Computed values

Compound, Symmetry, System, Theory, Remark, Result, experiment
NaInHfF6, P312, +3% equibiaxial strain in (10-10), WC, -, calculated bandgap energy 4.48 eV, -
ScIrRu2, P4/mmm, -, PBEsol+SOC, -, density of states N(E) averaged over approximately E_F ± 0.2 eV 1.228 states/eV per atom, -
CsRb2CdF5, Immm, -, DFT-r2SCAN, -, formation energy -2.80 eV/atom, -
C6H18SSi2, C2/c, 6 GPa, r²SCAN+D3(BJ), doubtful, harmonic mean of the directional hole effective masses 2.808 mₑ, -
Cs2PbHgCl6, Fm-3m, uniaxial strain ∥ [111]: -2.4%, PET-MAD-S 1.6+D3(BJ) (machine-learned potential), -, atomic volume 32.3 Å³ per atom, -
NiO, R-3m, uniaxial strain ∥ [1-100]: -0.75%, PBEsol+DMFT, -, calculated bandgap energy 4.63 eV, "unstrained NiO (R-3m): band gap = 4.0 eV (powder, O K-edge x-ray emission and absorption)"
AgHg2GaTe4, I-42m, -, PET-OMat-S (machine-learned potential), -, lowest ω_opt(Γ) (< 0 if imaginary) 24.29 cm⁻¹, -
Hf5C4O, R-3m, uniaxial strain ∥ [11-20]: -2%, DFT-r2SCAN, -, density of states N(E) averaged over approximately E_F ± 0.2 eV 0.266 states/eV per atom; total energy per atom referenced to zero strain 6.874 meV/atom; uniaxial normal stress (compression negative) -8.936 GPa, -
Co6Cu3AlIn2, C2/m, -, PET-OMat-S (machine-learned potential), -, lowest ω_opt(Γ) (< 0 if imaginary) 71.09 cm⁻¹, -
SrSc2S3O, Cmc21, +0.75% equibiaxial strain in (001), DFT-HSE06, -, calculated bandgap energy 2.05 eV, -
Mn13Fe3, Amm2, -, SevenNet-0 (machine-learned potential), -, bulk modulus K 264 GPa, -
Ba2PbWO6, C2/m, -, optB88-vdW, -, lowest ω_opt(Γ) (< 0 if imaginary) 74.66 cm⁻¹, -